{"formula": "FrKNaSb", "sg": "No. 164", "xc": "PET-MAD-S 1.6 (machine-learned potential)", "bulk modulus K [GPa]": 11}
{"formula": "Ni4Cu5", "sg": "I4/mmm", "xc": "r²SCAN+rVV10", "average volume per atom [Å³ per atom]": 10.8}
{"formula": "Cd₂Hf₇O₁₆", "sg": "No. 148", "xc": "hybrid DFT (HSE06)", "calculated electronic band gap [eV]": 4.33}
{"formula": "ordered Sr₁.₅Ca₁.₅Zn", "sg": "No. 51", "xc": "PET-OMat-S (machine-learned potential)", "formation energy from the elements [eV/atom]": -0.10}
{"formula": "Ru2MoAl7Co", "sg": "Cm", "xc": "vdW-DF2", "average volume per atom [Å³ per atom]": 14.9}
{"formula": "Ge6Si5C3", "sg": "Cm", "case": "-1% uniaxial strain along [001]", "xc": "DFT (r2SCAN)", "unit cell dimension a [angstrom]": 25.76, "length of lattice vector b [angstrom]": 3.595, "lattice constant c [angstrom]": 5.103, "mass density [g/cm^3]": 4.384, "mean nearest-neighbour (NN) spacing [angstrom]": 2.067, "shortest center-to-vertex distance in the Si coordination polyhedron [angstrom]": 1.909}
{"formula": "YAu₃B₂", "sg": "No. 191", "xc": "DFT (PBEsol)", "density of states N(E) averaged over approximately EF ± 0.2 eV [states/eV per atom]": 0.535, "isotropic shear modulus μ (Hill approximation) [GPa]": 52.46, "Hill-averaged Young's modulus [GPa]": 142.4, "elastic constant C11 [GPa]": 215.5, "elastic constant C12 [GPa]": 132.7, "elastic constant C13 [GPa]": 139.4}
{"formula": "Hf₃Si₅Ge", "sg": "No. 5", "xc": "PET-MAD-S 1.6 (machine-learned potential)", "remark": "without LO-TO splitting", "top zone-centre optical mode [cm^-1]": 328}
{"formula": "AlB2-type tantalum diboride", "case": "on the lattice of MoB2", "xc": "DFT (PBEsol)", "bulk modulus K [GPa]": 382, "expt.": "TaB2 (AlB2-type hexagonal, P6/mmm): bulk modulus = 336.3 GPa (powder, equation of state from high-pressure X-ray diffraction)"}
{"formula": "K2H2Te", "sg": "C2/c", "xc": "AM05", "wavenumber of the lowest-lying optical phonon at the Brillouin zone centre (negative if imaginary) [cm^-1]": 39.89}
{"formula": "Cs2TlCl3", "sg": "Immm", "case": "on the lattice of Cs2TlBr3", "xc": "mTASK", "calculated minimum direct band gap [eV]": 6.669}
{"formula": "ordered BeS₀.₅Se₀.₅", "sg": "No. 122", "case": "-2% biaxial strain in the (100) plane", "xc": "hybrid DFT (HSE06)", "remark": "doubtful", "electron band mass [m_e]": 0.34}
{"formula": "BaLaC", "sg": "No. 129", "case": "on the lattice of BaLaO", "xc": "DFT (r2SCAN)", "mean nearest-neighbour (NN) spacing [angstrom]": 3.024, "C-site bond length averaged over the 4 nearest neighbours [angstrom]": 2.436}
{"formula": "Sc₃Ag₃VTe₈", "sg": "No. 166", "xc": "hybrid DFT (HSE06)", "density of states N(E) averaged over approximately EF ± 0.4 eV [states/eV per atom]": 0.230, "degree of spin polarisation around EF [%]": 9.90, "largest local spin magnetic moment μ_spin [Bohr magnetons]": 2.073}
{"formula": "WSSe", "sg": "P-6m2", "case": "P-6m2 order with 0% unlike pairs", "xc": "PET-OMAD-S+D3(BJ) (machine-learned potential)", "average volume per atom [Å³ per atom]": 17.6}
{"formula": "LaCuAl", "sg": "No. 187", "xc": "optB88-vdW", "elastic constant C13 [GPa]": 48.61, "elastic constant C33 [GPa]": 61.45, "elastic constant C44 [GPa]": 15.76, "Poisson's ratio from the Hill-averaged bulk and shear moduli": 0.352, "longitudinal wave velocity of the polycrystalline aggregate [km/s]": 4.011, "polycrystalline transverse sound velocity [km/s]": 1.919}
{"formula": "C₅H₄N₂O₂", "sg": "No. 11", "case": "-1% uniaxial strain along [010]", "xc": "optB88-vdW", "average volume per atom [Å³ per atom]": 9.5, "expt.": "unstrained C5H4N2O2 (P21/m): volume = 10.17 Å³/atom (293 K, diffraction)"}
{"formula": "LiZnCdGaSe4", "sg": "I-4", "case": "+2.25% biaxial strain in the (110) plane", "xc": "mTASK", "electron band mass [m_e]": 0.25}
{"formula": "Pb₃SnSe₂Te₂", "sg": "No. 123", "xc": "AM05", "remark": "doubtful: it includes the strain energy of another functional's geometry", "formation energy from the elements [eV/atom]": -0.44}
{"formula": "MnAu₃Al", "sg": "No. 11", "xc": "DFT (PBEsol)", "formation energy from the elements [eV/atom]": -0.22}
{"formula": "ZrVS₂Se₂", "sg": "No. 164", "case": "-2% biaxial strain in the (0001) plane", "xc": "rev-vdW-DF2", "total magnetic moment per atom [μB per atom]": 0.14}
{"formula": "Co₅CuAl₄", "sg": "No. 123", "xc": "PET-OMat-S (machine-learned potential)", "isotropic shear modulus μ (Hill approximation) [GPa]": 99.00, "Hill-averaged Young's modulus [GPa]": 249.6, "elastic constant C11 [GPa]": 250.5, "elastic constant C12 [GPa]": 137.7, "elastic constant C13 [GPa]": 132.2, "elastic constant C33 [GPa]": 260.3}
{"formula": "ZrMn₂Zn₃", "sg": "No. 123", "xc": "DFT (PBEsol)", "total magnetic moment per atom [μB per atom]": 0.00}
{"formula": "B₃N₂P", "sg": "No. 42", "case": "at 2 GPa", "xc": "HSE06+D3(BJ)", "calculated minimum direct band gap [eV]": 1.307, "median photon energy of the optical transitions [eV]": 6.042}
{"formula": "CaV₂O₆ (calcium metavanadate)", "sg": "No. 123", "xc": "DFT (PBEsol)", "density of states N(E) averaged over approximately EF ± 0.2 eV [states/eV per atom]": 0.141}
{"formula": "Sc₂TiO", "sg": "No. 194", "case": "-1% biaxial strain in the (0001) plane", "xc": "DFT (r2SCAN)", "unit cell dimension a [angstrom]": 3.098, "lattice constant c [angstrom]": 15.20, "mass density [g/cm^3]": 4.045, "mean nearest-neighbour (NN) spacing [angstrom]": 2.441, "shortest center-to-vertex distance in the O coordination polyhedron [angstrom]": 2.247, "largest O–ligand distance in the first coordination shell [angstrom]": 2.247}
{"formula": "KSbSeTe", "sg": "R3m", "xc": "DFT (PBEsol)", "calculated minimum direct band gap [eV]": 1.296}
{"formula": "Ba₂SnTe₃", "sg": "No. 15", "case": "at 1.5 GPa", "xc": "hybrid DFT (HSE06)", "largest Sn–ligand distance in the first coordination shell [angstrom]": 3.256, "change in cell volume [%]": -4.492}
{"formula": "Mg₄Rh₂CoAu", "sg": "No. 166", "xc": "SevenNet-0 (machine-learned potential)", "remark": "without LO-TO splitting", "top zone-centre optical mode [cm^-1]": 291}
{"formula": "NaLiV₂Se₃S", "sg": "No. 12", "xc": "DFT (PBEsol)", "average volume per atom [Å³ per atom]": 16.8}
{"formula": "Pd₅PbP", "sg": "No. 123", "xc": "WC", "density of states N(E) averaged over approximately EF ± 0.2 eV [states/eV per atom]": 0.406}
{"formula": "Y₂PtAuGa₄Al₈", "sg": "No. 139", "xc": "mBEEF", "remark": "doubtful", "density of states N(E) averaged over approximately EF ± 0.4 eV [states/eV per atom]": 0.198}